We ran PET-OMat-S+D3(BJ) (machine-learned potential) on Sb₂Se₂BrCl in Pm and found that its volume per atom is 28.9 Å³/atom.
We ran DFT-PBEsol on GaAlBAs3 in C2221 and found that its volume per atom is 19.2 Å³/atom.
When BeZn₃Te₄ in P4̄3m (-3% (001) biaxial strain) is calculated with DFT (r2SCAN), the volume per atom is 26.2 Å³/atom.
We ran TM on AlB₃N₄ in P4̄3m (at 8 GPa) and found that its volume per atom is 6.8 Å³/atom.
When SnTi2Te6 in P-31m is calculated with HSE06+D3(BJ), the volume per atom is 26.7 Å³/atom.
We ran PET-OMat-S (machine-learned potential) on In₃As₂ in R3̄m and found that its volume per atom is 25.4 Å³/atom.
We ran SevenNet-l3i5 (machine-learned potential) on Mg₃In₂O₆ in R3m and found that its volume per atom is 13.2 Å³/atom.
We ran DFT (r2SCAN) on ZnGa₂GeN₄ in I4̄2m and found that its volume per atom is 11.4 Å³/atom.
When Mg₃HgO₄ in Pmmm is calculated with r2SCAN-L, the volume per atom is 10.9 Å³/atom.
When C₆H₄ClNO₂ in P1 (at 1 GPa) is calculated with HSE06+D3(BJ), the volume per atom is 10.4 Å³/atom. As measured, C6H4ClNO2 (P1) at ambient pressure has a volume of 11.08 Å³/atom (90 K, diffraction).
When BaZn in P4/mmm is calculated with BEEF-vdW, the volume per atom is 35.3 Å³/atom.
We ran AM05 on Sr₃VAsO₈ in R3m and found that its volume per atom is 14.0 Å³/atom.